Computed values

FeSb8(BF4)7F36 in Pm | r2SCAN+rVV10 | bulk modulus: 14 GPa
Na$_2$CaAu$_3$As$_3$ in R$\bar{3}$c, No. 167 | r²SCAN | density: 7.35 g/cm³ | energy above competing phases: 48 meV/atom | cohesive energy: 3.14 eV/atom | states at Fermi level: 0.52 per eV per atom
CaTa$_2$O$_5$(OH)$_2$ in Amm2, No. 38 | r2SCAN+rVV10 | density: 5.85 g/cm³ | energy above competing phases: 81 meV/atom | cohesive energy: 6.31 eV/atom
Bi2O3 in Cmcm | HSE | volume: 18.6 Å³ per atom [measured: Bi2O3 (P-421c): volume 16.88 Å³/atom (diffraction)]
Li$_5$CuCo$_3$Si$_3$O$_{12}$ in Pc, No. 7 | r2SCAN+U | formation energy: -2.29 eV per atom
Ba3WO6 in Fm-3m | r2SCANh | computed least direct gap: 3.99 eV | computed band gap with spin-orbit coupling: 3.93 eV | density: 6.67 g/cm³ | energy above competing phases: 107 meV/atom
ZrSn$_2$O$_6$ in Pnnm, No. 58 | HSE | formation energy: -2.30 eV per atom
Ta3AuC2Sb in P21/m | GGA-PBEsol | shear modulus: 76 GPa | Young's modulus: 200 GPa
NbInGa$_6$Sb$_8$ in F$\bar{4}$3m, No. 216 | r2SCAN+rVV10 | computed band gap: 0.43 eV
Ba$_6$Cu$_4$Sc$_3$InO$_{10}$Se$_4$ in Amm2, No. 38 | HSE | computed band gap with spin-orbit coupling: 2.56 eV
Ni$_3$VW$_2$O$_{12}$ in P2/c, No. 13 | r²SCAN | bulk modulus: 167 GPa
Mg$_7$Pt$_{23}$Au$_4$ in Cmmm, No. 65 | r²SCAN | shear modulus: 69 GPa | Young's modulus: 186 GPa
KLa$_2$Au$_4$ in I4/mmm, No. 139 | GGA-PBEsol | volume: 26.3 Å³ per atom
Fe2Co in P-3m1, (10-10) surface | r²SCAN | surface energy: 2.86 J/m²
Pb$_2$GaTaO$_6$ in R3, No. 146 | r²SCAN | computed band gap: 3.43 eV
Hf$_{12}$Pb$_5$B$_6$Bi$_4$ in P$\bar{6}$2m, No. 189 | GGA-PBEsol | computed band gap: 0.00 eV